DFT results

RbRu3O5N (P21/m, no. 11) by r²SCAN+rVV10 => heat of formation -1.0 eV atom⁻¹
lithium nickel tin germanide (Li3Ni3SnGe) (R3m, no. 160) by DFT-r2SCAN => heat of formation -0.3 eV atom⁻¹
intermetallic MgNi2Ga (Fm-3m, no. 225) by DFT-r2SCAN => heat of formation -0.3 eV atom⁻¹
CeCrTaO6 (Cm) by DFT-PBE => heat of formation -2.8 eV atom⁻¹
lithium manganese fluoride (LiMn2F6) (Cmmm, no. 65) by r²SCAN+U => heat of formation -2.9 eV atom⁻¹
Cr3BC (Cmcm, no. 63) by DFT-r2SCAN => heat of formation -0.1 eV atom⁻¹
Be3OF4 (Ima2, no. 46) by DFT-r2SCAN => heat of formation -3.3 eV atom⁻¹
Y3NCl6 (P-1, no. 2) by r²SCAN+rVV10 => heat of formation -2.6 eV atom⁻¹
rubidium nickel palladium fluoride (Rb2NiPdF6) (P4/mmm, no. 123) by r²SCAN+U => heat of formation -2.4 eV atom⁻¹
cobalt aluminum silicide (CoAlSi) (F-43m, no. 216) by r²SCAN+rVV10 => heat of formation -0.3 eV atom⁻¹
MgCr2O2Cl4 (P21/c) by r²SCAN+rVV10 => heat of formation -2.1 eV atom⁻¹
L12 HfAl3 by DFT-r2SCAN => heat of formation -0.4 eV atom⁻¹; vs experiment: HfAl3 (I4/mmm): formation enthalpy = -148 kJ/mol (give or take 0.021, at 300 K, by direct drop calorimetry)